Calculated properties

InSe (C2/m), -1% uniaxial strain along [100] | LDA | calculated direct gap Eg,dir 1.129 eV; vs lab value: unstrained InSe (hexagonal layered): smallest direct gap 1.4 eV
ordered Hf0.25Zr0.25Ti0.5Se2, sheet, in-plane uniaxial ε = -0.5%, ⊥ shortest lattice translation | HSE06 | calculated direct gap Eg,dir 0.568 eV | ΔE vs. the undeformed cell 0.264 meV per atom | σ2D (uniaxial, tensile positive) -0.370 N/m
rhombohedral BeCd3TeSe3 (R3m, rhombohedral) | HSE06 | calculated direct gap Eg,dir 1.870 eV | harmonic mean of the directional hole effective masses 0.379 mₑ
trigonal TiSnPtSe6 (titanium tin platinum selenide) (P312, trigonal), at 2 GPa | LAK | calculated direct gap Eg,dir 0.465 eV
orthorhombic ZnSiN2 (Pna21), +3.6% shear strain between [100] and [010] | HSE06 | calculated direct gap Eg,dir 5.111 eV | median photon energy hν for optical transitions 10.63 eV | ΔE vs. the undeformed cell 5.712 meV per atom | tangential stress 4.930 GPa
Al2SbBi (P-4m2) | HSE06 | calculated direct gap Eg,dir 1.152 eV
triclinic C6H8O4 (P1, triclinic), at 1 GPa | rVV10 | calculated direct gap Eg,dir 3.126 eV
orthorhombic BaNb2O6 (barium niobium oxide) (Pmma, orthorhombic), +2.4% biaxial (001) strain at constant perpendicular cell length | mTASK | calculated direct gap Eg,dir 3.376 eV; vs lab value: unstrained BaNb2O6 (C2221): band gap 3.84 eV (powder, diffuse reflectance)
rhombohedral LiNbSe3 (lithium niobium selenide) (R-3, rhombohedral) | PBEsol | calculated direct gap Eg,dir 0.632 eV
brannerite-type ZnV2O6 (C2/m, monoclinic), [001] axis strained uniaxially by +1% | HSE06 | calculated direct gap Eg,dir 3.718 eV | harmonic mean of the directional hole effective masses 1.228 mₑ; vs lab value: unstrained ZnV2O6 (C2/m): smallest direct gap 2.6 eV (powder, diffuse reflectance)
orthorhombic Li9BiSb2 (lithium bismuth antimonide) (Immm, orthorhombic), (001)-plane biaxial strain: -1.5% | mTASK | calculated direct gap Eg,dir 2.242 eV
orthorhombic RhPS (Pmn21, orthorhombic) | r2SCAN | calculated direct gap Eg,dir 1.210 eV
Ca2Se3 (P-1), on the lattice of Ba2Se3 | HSE06 | calculated direct gap Eg,dir 1.956 eV
monoclinic Ba2Si3O8 (P21, monoclinic), (001)-plane biaxial strain: -0.75% | HSE06 | calculated direct gap Eg,dir 6.312 eV
tetragonal Rb4HfS4 (rubidium hafnium sulfide) (I-42m, tetragonal) | evGW@r2SCAN | calculated direct gap Eg,dir 5.092 eV
stannite Cu2ZnGeSe4 (I-42m), +2.25% biaxial strain in the (110) plane | HSE06 | calculated direct gap Eg,dir 0.719 eV | ΔE vs. the undeformed cell 8.339 meV per atom | direction-averaged in-plane stress σip (positive for tension) 2.681 GPa; vs lab value: unstrained Cu2ZnGeSe4 (I-4): band gap 1.38 eV (powder, diffuse reflectance)
AgAlZrTe4 (I-4) | PBEsol | calculated direct gap Eg,dir 1.084 eV
massicot (PbO), at 3 GPa | DD-RSH-CAM | calculated direct gap Eg,dir 3.144 eV; vs lab value: PbO (P4/nmm) at ambient pressure: smallest direct gap 2.84 eV (300 K, optical absorption)
tetragonal MgInAlTe4 (magnesium indium aluminum telluride) (I-4, tetragonal) | PBE0 | calculated direct gap Eg,dir 3.033 eV
triclinic C18H16N4O2 (P-1, triclinic), at 4 GPa | optB86b-vdW | calculated direct gap Eg,dir 1.532 eV
tetragonal Ca3AsBrCl2 (P4/mmm, tetragonal), constrained to the Ca3PBrCl2 lattice | BEEF-vdW | calculated direct gap Eg,dir 1.795 eV
trigonal Ac2SeTeF2 (P-3m1, trigonal) | r2SCAN | calculated direct gap Eg,dir 1.940 eV
Be2SSe (I-42d), -1% biaxial strain in the (100) plane | DD-RSH-CAM | calculated direct gap Eg,dir 4.009 eV
Ga2PAs (Cm) | HSE06 | calculated direct gap Eg,dir 2.052 eV; vs lab value: GaP0.5As0.5 (alloy, F-43m): smallest direct gap 2.04 eV (polycrystal, 1e+17 carriers per cm³, 300 K, electroreflectance)